DFT results

optB86b-vdW predicts that the (11-20) surface plane of Cd1 S1 Se1 Zn1 (space group R3m) (12.0 Å thick layer) has an EA of 4.34 eV.
HSE06@PBE predicts that the (11-20) surface plane of Ag1 Ge2 In1 O6 (space group R-3) (5.2 Å thick layer) has an EA of 4.48 eV.
GGA-PBE gives the (100) surface plane of Al1 As2 Ga1 (space group C2) (8.1 Å thick layer) an EA of 4.05 eV.
PBE+D3(BJ) gives the (11-20) surface plane of B3 In1 P2 Sb2 (space group R3m) (3.7 Å thick layer) an EA of 3.86 eV.
HSE03 gives the (11-20) surface of Ga4AlP5 (space group R3m) (3.9 Å film) an EA of 3.60 eV.
GGA-PBE gives a neutral S vacancy (site 3 of 6) in a sheet of Bi3SbS6 (30-atom cell) an EA of 4.22 eV.
HSEsol predicts that the (100) surface of Pb4SnS4Se (space group I4mm) (6.4 Å film) has an EA of 3.98 eV.
When CdSe (wurtzite, P63mc) is measured, the electron affinity is 4.95 eV (300 K). DFT-LDA gives the (10-10) surface of wurtzite CdSe (space group P63mc) (14.8 Å film) an EA of 4.87 eV.
HSE predicts that the (10-10) surface plane of Ge3 Sn1 (space group P-3m1) (H-terminated 3.6 Å slab) has an EA of 3.24 eV.
GGA-PBE gives an ultrathin sheet of Hf1 S6 Zr1 an EA of 4.85 eV.
PBE+D3 predicts that the (11-20) surface of RbLaO2 (space group R-3m) (3.8 Å film) has an EA of 1.15 eV.
DFT-LDA gives an ultrathin sheet of Bi1 Sb1 Sn1 Te4 (space group R3m) (1 monolayer) (remark: doubtful) an EA of 4.55 eV.
As measured, SiO2 (phase not stated) has an electron affinity of 0.9 eV. LAK predicts that the (100) surface plane of stishovite (SiO2) (space group P42/mnm) (6.3 Å thick layer) has an EA of 3.82 eV.
PBE+D3(BJ) gives an ultrathin sheet of S1 Se1 Si1 (space group P3m1) (3 monolayers) (remark: doubtful) an EA of 5.74 eV.
When RbCl (Fm-3m) is measured, the electron affinity is 0.5 eV (film, photoelectric yield with synchrotron radiation). GGA-PBE gives the (001) surface plane of rock-salt RbCl (13.4 Å thick layer) an EA of 1.31 eV.
GGA-PBEsol gives the (11-20) surface plane of Ga1 In1 S3 (space group R3c) (9.5 Å thick layer) an EA of 5.38 eV.